Calculated properties

Formula	Space group	Case	experimental value	Method	Theoretical band gap [eV]
Co2ZnGe	Cmmm	-	-	HSE06	0.00
Ru2Ag	R32	-	-	HSE06	0.00
Ba2AuAs	Fm-3m	-	-	HISS+SOC	0.98
Ga4BP5	R3m	-	-	r2SCAN	0.95
SnCdHgZnS4	Pm	-	-	DSH+SOC	2.55
RhCu2In	I-4m2	-	-	HISS	0.00
Tl2PdHgCl6	C2/m	+3% shear strain between [001] and [010]	-	B3PW91	3.19
Bi2TeS3	P1	-	-	r2SCAN	1.17
PtAgC4N4	Cmcm	lattice fixed to that of NiAgC4N4	-	PBEsol	0.00
MgHg3S4	I-42m	-	-	DD-PBE0	1.27
Ag2AsS3	Imm2	-4.5% biaxial strain in the (100) plane, other dimensions held	-	PBEsol	0.00
InGaZnO4 (IGZO)	R3m	+1% equibiaxial strain in (10-10)	unstrained InGaZnO4 (R-3m): band gap 3.27 eV (powder, optical gap)	mBJ	2.81
MgCuZn2	I4/mmm	-	-	HSE12	0.00
CdHgZn2Se4	Cm	-2% uniaxial strain along [100]	-	B1WC	1.15
In5PAsSb3	Imm2	at p = 1 GPa	-	HSE06	0.39
LiAgAl2Te4	I-4	-	-	PBE0	3.32